First-principles data

| Crystal | Space group | System | Method | Remark | Result | expt. |
|---|---|---|---|---|---|---|
| RuCo5 | P2/m | uniaxial [010] strain of +1% | SevenNet-0 (machine-learned potential) | - | atomic volume 11 Å³/atom | - |
| CrOsO6 | P4/mbm | - | LDA | - | DOS within ~0.4 eV of EF 0.431 states/eV per atom | - |
| Re2AuGa | P4/mmm | - | r2SCAN | - | ρ_calc 17.76 g/cm³; mean nearest-neighbour distance 2.643 Å; unit-cell edge length a 3.006 Å; lattice constant c 6.615 Å; mean bond length between the Au site and its 14 nearest neighbours 2.934 Å | - |
| Sc2GaAlO6 | P-6m2 | at 16 GPa | LDA | - | effective mass of electrons 0.63 mₑ | - |
| 2H-molybdenum(IV) telluride | P6_3/mmc | uniaxial [1-100] strain of +2.4% | r2SCAN+rVV10 | doubtful | effective mass of electrons 0.55 mₑ | - |
| HfTa4C5 | Immm | +1% uniaxial strain along [001], other dimensions held | r2SCAN | - | mean nearest-neighbour distance 2.244 Å; minimum first-shell distance around C 2.239 Å; longest C–neighbour distance in the first coordination sphere 2.287 Å | - |
| CuPt-ordered GaAlAs2 | - | - | GFN1-xTB (tight binding) | - | atomic volume 23 Å³/atom | - |
| VGeO4 | Cmmm | - | PBEsol | - | net magnetization 0.2 μB/atom | - |
| Hf2ZrCN | R3m | (0001) biaxial strain, ε = -0.5% | SCAN | - | DOS within ~0.2 eV of EF 0.691 states/eV per atom; E(ε) − E(0) 0.909 meV/atom; direction-averaged in-plane stress σip (positive for tension) -2.022 GPa | - |
| Si5Ge3 | P-43m | (110) biaxial strain, ε = -1% | PBEsol | doubtful: the gap is so narrow that the bands may be inverted | reciprocal of the direction-averaged inverse hole effective mass 0.179 mₑ | - |
| Pb2SnTiO6 | P4mm | -2% biaxial strain in the (001) plane | PBE | - | calculated smallest valence-to-conduction band gap at the same k-point 2.158 eV | - |
| chalcopyrite InGaP2 | I-42d | +3% biaxial strain in the (001) plane, other dimensions held | HSE06@PBE | - | calculated smallest valence-to-conduction band gap at the same k-point 1.389 eV | unstrained InGaP2 (alloy, F-43m): band gap = 1.9 eV (295 K) |
| geversite (platinum diantimonide) | - | - | LDA | - | atomic volume 22 Å³/atom | volume = 22.28 Å³/atom (diffraction) |
| SnMoSSe3 | P3m1 | - | r2SCAN | - | DOS within ~0.2 eV of EF 0.325 states/eV per atom | - |
| In3GaSbP3 | R3m | (0001) biaxial strain, ε = -1% | LDA | doubtful: the gap is so narrow that the bands may be crossed or inverted | calculated band gap 0.0 eV | - |
| AgGaSeTe | Cm | in the InGaSeTe lattice | PBEsol+D3(BJ) | - | DOS within ~0.2 eV of EF 0.584 states/eV per atom; mean magnitude of the group velocity on the Fermi surface 4.375 10⁵ m/s | - |
| Mg3Zn5S4Se4 | Pm | -1.5% uniaxial strain along [010] | MACE-MPA-0 (machine-learned potential) | - | E(ε) − E(0) 1.095 meV/atom; uniaxial stress σ (positive in tension) -1.018 GPa | - |
| YbScSi2 | Amm2 | (100) biaxial strain, ε = +0.75% | PBE | 4f levels left out | calculated band gap 0.0 eV | - |
| Mo4Re2Fe7 | R-3m | - | PBE | - | atomic volume 13 Å³/atom | - |
| BiSbTe3 | - | atomically thin sheet | PBE | without LO-TO splitting | highest Γ-point phonon frequency 165 cm^-1 | - |
| MnFePd6 | Fm-3m | - | PBEsol | - | formation enthalpy -0.1 eV/atom | - |
| Sn3SiO8 | Cmmm | +2% biaxial strain in the (100) plane | GLLB-SC | - | effective mass of electrons 0.25 mₑ | - |
| CoPS4 | - | atomically thin sheet | LDA | - | CBM depth below vacuum 4.9 eV | - |
| B2NP | P3m1 | - | r2SCAN+D3(BJ) | - | unit-cell edge length a 2.706 Å; lattice constant c 18.95 Å; ρ_calc 2.761 g/cm³; mean nearest-neighbour distance 1.683 Å; minimum first-shell distance around P 1.803 Å; longest P–neighbour distance in the first coordination sphere 1.921 Å | - |